When a (0001) surface slab of magnesium titanate (MgTiO₃) (about 9 Å thick) is calculated with HSE03, the computed band gap is 5.0 eV.

When Al₅InN₆ (No. 6) is calculated with PBE, the computed band gap is 2.2 eV.

We ran HSEsol on an atomically thin sheet of SnPbBr₄ and found that its computed band gap is 2.9 eV.

We ran HSE06 on SnZnHgSe₄ (No. 82) and found that its computed band gap is 1.6 eV.

When a (111)-oriented bcc indium surface (5.5 Å film) is calculated with r²SCAN, the computed band gap is 0.0 eV. In the lab, bulk In (I4/mmm) shows a band gap of 0 eV (a metal, no gap).

We ran HSE06@PBE on InBi2GaO6 (R3) and found that its computed band gap is 4.2 eV.

When a (101̄0)-oriented 2H-silicon carbide surface (No. 186) (16.1 Å film, hydrogen-capped) is calculated with HSE06@PBE, the computed band gap is 3.5 eV. Experimentally, bulk SiC (2H, P63mc) has a band gap of 3.3 eV (298 K, indirect, approximate).

When an atomically thin sheet of MoSTe (No. 160) (1 layer) is calculated with HSE06, the computed band gap is 1.5 eV.

When Sn2ZrTiO6 (P4mm) is calculated with PBE, the computed band gap is 1.6 eV.

We ran LDA on a (110)-oriented PbAu₂P₂ surface (No. 63) (6.4 Å film) and found that its computed band gap is 0.0 eV.

When AlInO₃ (No. 8) is calculated with PBEsol, the computed band gap is 2.1 eV.

We ran PBE+D2 on Ti₂Cl₃I₃ (No. 6) and found that its computed band gap is 0.0 eV.